Computed values

We ran GGA-PBE on 4H-carborundum (+1.5% biaxial strain in the (0001) plane, other dimensions held) (remark: without LO-TO splitting) and found that its top zone-centre optical mode is 876 cm^-1. In experiments on unstrained SiC (3-layer polytype, F-43m), the highest zone-centre phonon is 795 cm⁻¹ (Raman).
When orthorhombic Hf2SnSe6 (Immm) is calculated with SevenNet-0 (machine-learned potential) (remark: doubtful: it relaxed to a cell whose proportions differ from the given one's by over 8%; without LO-TO splitting), the top zone-centre optical mode is 184 cm^-1.